Computed values

* BAlPSb [Pmm2, #25]: WC density of states within about 0.4 eV of the Fermi level 0.267 states/eV per atom
* TiTaFeCo [F-43m, #216], -3% biaxial strain in the (001) plane: mBEEF density of states within about 0.2 eV of the Fermi level 0.639 states/eV per atom, mean Fermi velocity 3.433 10⁵ m/s, spin polarisation near the Fermi level 53.67 %, largest spin moment on one atom 1.350 μB
* Ni3In [Pm-3m, #221], +3% shear strain between [001] and [110]: hybrid DFT (HSE06) computed band gap 0.00 eV; vs measured: unstrained Ni3In (P63/mmc): band gap = 0 eV (a metal, no gap)
* C6H9N3S2 [P21], at 0.5 GPa: r2SCAN+D3(BJ) hole mass (harmonic mean over directions) 3.956 m_e
* SiP2O6F2 [P-3, #147], -1.5% biaxial strain in the (0001) plane: r2SCAN+D3(BJ) volume 11.0 Å³/atom
* MgB2S4 [I4/m, #87]: RPA@r2SCAN formation energy -0.88 eV/atom
* LaCoAs [I41md, #109]: DFT (r2SCAN) bulk modulus 107 GPa
* Sc4Rh3Cu [P4/mmm, #123]: DFT (r2SCAN) density of states within about 0.2 eV of the Fermi level 0.445 states/eV per atom